Computed values

Task: estimate the rVV10 result for CO2 (Pa-3) (remark: without LO-TO splitting).
Answer: maximum zone-center phonon frequency (no LO-TO splitting) 2298 1/cm
As measured, CO2 (alpha-CO2 (cubic), Pa-3) has a highest zone-centre phonon of 2344 cm⁻¹ (film, 65 K, infrared transmission spectroscopy).

Task: estimate the DFT-r2SCAN result for Sr₂RhCdN (strontium rhodium cadmium nitride) (P4/mmm) (uniaxially strained by +1% along [001]).
Answer: D(E) averaged from about 0.2 eV below to about 0.2 eV above EF 0.374 states/eV per atom, energy difference ΔE with respect to the unstrained lattice 1.466 meV per atom and axial stress under uniaxial loading (tensile positive) 2.191 GPa

Q: What does HSE06+D3 give for CrO₂Cl₂ (P2₁) (under 1.5 GPa)?
A: The calculated E_gap is 3.48 eV.

Task: estimate the DFT-r2SCAN result for CrRuFeGa intermetallic (F-43m) (remark: doubtful: two programs disagree under PBEsol).
Answer: extinction coefficient at 589 nm 3.907

Task: estimate the DFT-HSE06 result for HfGeW₂Si₂ (Amm2).
Answer: D(E) averaged from about 0.2 eV below to about 0.2 eV above EF 0.336 states/eV per atom

Task: estimate the MACE-MPA-0 (machine-learned potential) result for Na₂PdNiH₆ (sodium palladium nickel hydride) (P-3m1).
Answer: cell volume per atom 10.7 A^3/atom

Q: What does DFT-r2SCAN give for Pd₃Au₂Ga₂ intermetallic (C2/m)?
A: The formation enthalpy is -0.39 eV per atom.

Q: What does PBEsol+DMFT give for Cu₂SnGeO₆ (Pmm2) (biaxial ε∥ = -1.5%, (001) plane)?
A: The largest long-lived d-shell local moment in the paramagnetic state is 0.928 μB and the highest instantaneous on-site magnetic moment of the d electrons is 0.974 μB.